Computed values

LaGd₃Y₄Bi₄ (#12) | DFT (PBEsol) | total magnetic moment per atom: 1.89 Bohr magnetons per atom
N (P63/mmc), +4.5% uniaxial strain along [11-20] | r2SCAN+D3(BJ) (remark: without LO-TO splitting) | highest optical phonon frequency at Γ: 2498 cm⁻¹ [expt.: unstrained N2 (Pa-3): highest zone-centre phonon = 2328 cm⁻¹ (Raman)]
Te₂P₂Se (#166) | MACE-MPA-0+D3(BJ) (machine-learned potential) | lowest zone-center optical phonon frequency (negative if imaginary): 60.18 cm⁻¹
BaMn₂Bi₂ (#139), at p = 2 GPa | r2SCAN meta-GGA | volume per atom: 28.6 Å3/atom
Au₂GaAlO₄ (#58) | DFT (PBEsol) | K0: 183 GPa
AgAlB4 (P6/mmm) | MACE-MPA-0 (machine-learned potential) (remark: doubtful: the cell is unstable against strain in DFT) | C11: 371.3 GPa | C12: 159.3 GPa | C13: 135.2 GPa | C33: 339.8 GPa | C44: -41.88 GPa
Li₂PbGeCl₆ (#146) | r2SCAN meta-GGA (remark: doubtful) | direction-averaged hole mass mh (harmonic mean): 5.908 mₑ
In₂GaP₂Sb (#156) | r2SCAN meta-GGA | formation energy: -0.24 eV per atom
LuIr (#194), uniaxial [0001] strain of +2.4% | AM05 | density of states within about 0.2 eV of the Fermi energy: 0.933 states/eV per atom | mean magnitude of the group velocity on the Fermi surface: 3.495 10⁵ m/s | E_strained − E_unstrained: 3.890 meV/atom | longitudinal stress in uniaxial tension (+) or compression (−): 2.108 GPa
HfIrAuIn (F-43m) | rSCAN | volume per atom: 18.1 Å3/atom
CaTiF₆ (#225), uniaxial [110] strain of -1% | HSE06+BSE | binding energy of the lowest Q = 0 exciton: 3.769 eV | lowest bright exciton energy: 4.520 eV | BSE refractive index at 589 nm: 1.564
AuNO₂F₆ (#10), at p = 0.5 GPa | r2SCAN+D3(BJ) | d_max from Au to its first coordination shell: 1.908 Å | volumetric change: -2.441 %
MgTl2SiTe4 (I-42m), +1.5% uniaxial strain along [100] | PET-OMat-S (machine-learned potential) | volume per atom: 33.2 Å3/atom
HgZnGe2Bi4 (I-4) | HSE06 hybrid DFT | formation energy: 0.14 eV per atom
In₅P₃AsSb (#8), +2.25% biaxial strain parallel to (001), zero out-of-plane strain | DFT (PBEsol) (remark: without LO-TO splitting) | highest optical phonon frequency at Γ: 301 cm⁻¹
3R-TaS₂, biaxial ε∥ = -2%, (0001) plane | HSE06+D3(BJ) | volume per atom: 17.5 Å3/atom [expt.: unstrained TaS2 (Fmm2): volume = 35.06 Å³/atom (diffraction)]
BaLaSn₂Ge₂ (#164) | r2SCAN meta-GGA | formation energy: -0.64 eV per atom
Ga₅Al₃Sb₄As₄ (#38), under uniaxial strain of +3% in the [100] direction, other dimensions fixed | DFT (PBEsol) | lowest zone-center optical phonon frequency (negative if imaginary): 48.93 cm⁻¹
Zr₃NbAg₂ (#123) | AM05 | theoretical energy band gap: 0.00 eV
La2TeS (R3m), on the lattice of Y2TeS | DFT (PBEsol) | density of states within about 0.2 eV of the Fermi energy: 0.205 states/eV per atom | mean magnitude of the group velocity on the Fermi surface: 3.734 10⁵ m/s | Drude ħω_p (rms average over x, y and z): 1.991 eV | in-plane Drude plasma frequency: 2.237 eV | unscreened plasma frequency along c: 1.373 eV | (ρλ)_avg over directions: 55.53 10⁻¹⁶ Ω m²
Sn₃GeTe₄ (#160) | DFT (PBEsol) | volume per atom: 30.2 Å3/atom
In₃AsSb₂ (#156) | r2SCAN meta-GGA | formation energy: -0.27 eV per atom
GaBP₂ (#156), biaxial ε∥ = +1.6%, (101̄0) plane | r2SCAN meta-GGA | E_strained − E_unstrained: 7.018 meV/atom | mean in-plane normal stress in the tension-positive convention: 4.373 GPa
MgGeP₂O₈ (#12) | PET-OMAD-S (machine-learned potential) | K0: 93 GPa